At the GGA-PBEsol level, Sc2O3 (space group R-3c) (at 2 GPa) shows an average volume per atom of 11.5 Å³/atom. In the lab, Sc2O3 (Ia-3) at ambient pressure shows a volume of 11.92 Å³/atom (diffraction).

According to r²SCAN, MoSiC2 (space group P-4m2) (+1% biaxial strain in the (001) plane) has an average volume per atom of 11.9 Å³/atom.

At the GFN1-xTB (tight binding) level, NbWMo2S8 (space group P3m1) (+1.5% biaxial strain in the (0001) plane) shows an average volume per atom of 17.6 Å³/atom.

According to PET-OMAD-S (machine-learned potential), Sn₂CuAu (space group #12) (-2% [001] uniaxial strain) has an average volume per atom of 20.2 Å³/atom.

According to GGA-PBEsol, TlWRb₂F₆ (space group #225) has an average volume per atom of 20.0 Å³/atom.

According to GGA-PBE, Y₆TeO₁₂ (space group #148) has an average volume per atom of 13.8 Å³/atom.

At the GGA-PBEsol level, trirutile cobalt tantalate (FM ordering) shows an average volume per atom of 11.3 Å³/atom. When CoTa2O6 (P42/mnm) is measured, the volume is 11.43 Å³/atom (diffraction).

According to AM05, nickel monoxide (space group #166) has an average volume per atom of 8.7 Å³/atom. As measured, NiO (Fm-3m) has a volume of 9.08 Å³/atom (diffraction).